Computed values

According to GGA-PBEsol, CdHgZn2Te4 in Aem2, #39 (Cm ordering, 62% unlike pairs) has a V/N of 31.0 Å³ per atom.
At the r²SCAN level, double perovskite Ba2CdWO6 in Fm-3m, #225 shows a V/N of 14.7 Å³ per atom.
At the LDA level, LaMnNP in P4/nmm (+3% biaxial strain in the (001) plane) shows a V/N of 14.7 Å³ per atom.
According to GGA-PBEsol, Cd2SnZnO4 in Imm2, #44 has a V/N of 16.1 Å³ per atom.
As measured, AgC2N3 (Pnma) has a volume of 14.53 Å³/atom (diffraction). According to r2SCAN+D3(BJ), AgC2N3 in Cmcm has a V/N of 13.6 Å³ per atom.
At the vdW-DF3-opt2 level, Au3Cu4In2 in C2/m, #12 shows a V/N of 15.7 Å³ per atom.
According to r2SCAN+rVV10, AlBNP in C2/m, #12 has a V/N of 12.7 Å³ per atom.
According to GGA-PBEsol, Ag2ZnSiSe2Te2 in C2, #5 (uniaxial strain ∥ [100]: +2%) has a V/N of 26.2 Å³ per atom.
At the GGA-PBEsol level, CuAgCdSiSe2Te2 in C2, #5 shows a V/N of 26.1 Å³ per atom.
At the GGA-PBEsol level, PbGeAs2 in I-42d, #122 (pressurized to 4 GPa) (remark: doubtful: it relaxed to a cell whose proportions differ from the given one's by over 8%) shows a V/N of 22.9 Å³ per atom.
According to r2SCAN-L, PtCu in Pm-3m, #221 has a V/N of 13.7 Å³ per atom.
According to HSE, LiAgB2S4 in I-4, #82 has a V/N of 15.4 Å³ per atom.
In experiments on BiSeI (Pnma), the volume is 32.34 Å³/atom (293 K, diffraction). At the LDA level, BiSeI in P21/m, #11 shows a V/N of 33.2 Å³ per atom.
According to GGA-PBEsol, ZrTiCu in Cmmm, #65 has a V/N of 16.8 Å³ per atom.
At the GGA-PBEsol level, Fe3Ni2 in P-3m1, #164 shows a V/N of 12.3 Å³ per atom.
At the r²SCAN level, Zr2Ti2Mo3N7 in R3m shows a V/N of 10.5 Å³ per atom.